Calculated properties

Within r²SCAN, trigonal Y₄GaAlAs₆ (P3m1, trigonal) is found to have a directionally averaged hole effective mass (harmonic mean) of 0.256 mₑ. rhombohedral CdCo₂SnO₆ (R3, rhombohedral) was studied in PBEsol+U, where its conduction-band effective mass equals 2.11 mₑ. orthorhombic Al₃PAs₂ (Cmc2₁, orthorhombic) (uniaxially strained by +3% along [010]) was studied in rSCAN, where its volume per atom equals 22.4 Å³/atom. Within PBE, Cd3Al (P4/mmm) (on the lattice of Ga3Al) (remark: doubtful) is found to have an average Fermi velocity of 11.71 10⁵ m/s. Within PW91, orthorhombic Hf₂CoPt₃Si₄ (C222, orthorhombic) (remark: doubtful: the smearing may have much effect on the result) is found to have a DOS near EF (about ±0.2 eV) of 0.528 states/eV per atom, a spin polarization around the Fermi energy of 12.67 % and a maximum spin magnetic moment on a single atom of 0.628 Bohr magnetons. Within r²SCAN, cubic Be₂C (Fm3̄m, cubic) (remark: without LO-TO splitting) is found to have a highest-frequency Γ mode without LO–TO splitting of 706 1/cm. tetragonal KNa₂BN₂ (I4/mmm, tetragonal) was studied in PBE+D3 (remark: doubtful: it includes the strain energy of another functional's geometry), where its E_f equals -0.58 eV atom⁻¹. Within AM05, rock-salt AgBr (Fm-3m) (+0.5% biaxial strain in the (111) plane) is found to have a lowest zone-center optical phonon frequency (negative if imaginary) of 81.17 1/cm. monoclinic Pt₂PdNiGe₄ (Pm, monoclinic) was studied in PBE, where its E_f equals -0.38 eV atom⁻¹. Within LDA, Hg2STe (P4/mmm) is found to have a volume per atom of 23.4 Å³/atom. Within PBE, rhombohedral InAlPAs (R3m, rhombohedral) is found to have a computed band gap of 1.26 eV. When YSn3 (Pm-3m) is measured, the Debye temperature is 210 K (calorimetric). Within r²SCAN, cubic YSn₃ is found to have a Poisson's ratio (Voigt–Reuss–Hill average) of 0.362, a polycrystalline longitudinal elastic wave velocity vl of 3.546 km/s, a S-wave velocity of the polycrystalline material of 1.651 km/s and a θD^el of 187.1 K. Within PET-MAD-S 1.6 (machine-learned potential), MgZn3O4 (P3m1) (+1.5% biaxial strain in the (0001) plane) is found to have a volume per atom of 12.0 Å³/atom. tetragonal TiTa₃Co₈ (P4̄m2, tetragonal) was studied in PET-OMat-S (machine-learned potential), where its E_f equals -0.25 eV atom⁻¹. rhombohedral Li₂Co₃NbO₈ (R3̄m, rhombohedral) (uniaxially strained by -2% along [11̄00]) was studied in PET-MAD-S 1.6+D3(BJ) (machine-learned potential), where its volume per atom equals 9.4 Å³/atom. Within PBEsol, trigonal TiMoAlC (P3̄m1, trigonal) (external pressure of 6 GPa) is found to have a volume change of -3.277 %. When CrPS4 (C2/m) is measured, the ordered moment is 2.8 μB (for Cr, give or take 0.1, at 3 K, by neutron diffraction, on a powder). monoclinic CrPS₄ (C2/m, monoclinic) (FM spin arrangement) was studied in r²SCAN, where its maximum spin magnetic moment on a single atom equals 2.971 Bohr magnetons. Within r²SCAN, rhombohedral Ta₂CGe (R3̄m, rhombohedral) is found to have a computed band gap of 0.00 eV. tetragonal InGa₂AlP₄ (P4̄m2, tetragonal) (uniaxially strained by +4.5% along [001]) was studied in PBEsol, where its E(ε) − E(0) equals 11.44 meV per atom and its tension-positive uniaxial stress equals 4.014 GPa. A 2D sheet of GeSSe was studied in HSEsol (remark: doubtful: the step to a band edge, which was taken from another method's bands, may not hold here), where its computed minimum direct band gap equals 1.375 eV. Within PET-OMAD-S (machine-learned potential), tetragonal Cu₂PbGeSe₄ (I4̄, tetragonal) (under biaxial strain of -3% in the (001) plane) is found to have a volume per atom of 24.2 Å³/atom. trigonal GaAlBAs₃ (P3m1, trigonal) was studied in r²SCAN, where its volume per atom equals 19.8 Å³/atom. Ba2ZrVS6 (P-3m1) (on the lattice of Sr2ZrVS6) was studied in PBE, where its magnetic moment per atom equals 0.06 μ_B/atom. HfNbN2 (P3m1) was studied in LDA, where its mass density equals 9.256 g/cc, its average distance from each atom to its closest neighbor equals 2.028 Å, its unit cell dimension a equals 3.264 Å, its c lattice constant equals 5.821 Å and its avg. NN distance at the Hf site (4 neighbors) equals 2.059 Å.